When TaNb2Ru9 (P4/mmm) (-0.8% uniaxial strain along [110]) is calculated with optB88-vdW, the theoretical E_gap is 0.00 eV. We ran HSEsol on In₃PAs₂ (P3m1, No. 156) and found that its theoretical E_gap is 0.60 eV. In the lab, In3PAs2 (alloy, F-43m) shows a band gap of 0.7 eV (0 K, transmission edge and photoluminescence). We ran GGA-PBE on a sheet of PbZnSe2 (+3% biaxial strain in its plane) and found that its theoretical E_gap is 0.57 eV. We ran DFT-LDA on TiRuSb (F4̄3m, No. 216) (at the lattice parameters of TiNiSb) and found that its theoretical E_gap is 0.00 eV. We ran PBE0@PBE on Ga₂TeSe (P6̄m2, No. 187) (P6̄m2 site ordering, fraction of unlike pairs = 5%) and found that its theoretical E_gap is 1.49 eV. In experiments on GaTe0.5Se0.5 (alloy, monoclinic, C2/m), the band gap is 1.8 eV (nanostructure, photoluminescence). When InBNSb (R3m, No. 160) is calculated with r2SCAN+rVV10, the theoretical E_gap is 0.00 eV. We ran GGA-PBE on HfSnSi2O8 (I-4m2) and found that its theoretical E_gap is 2.98 eV. When alpha-copper indium diselenide is calculated with HSEsol, the theoretical E_gap is 0.67 eV. Experimentally, it has a band gap of 1.04 eV (298 K).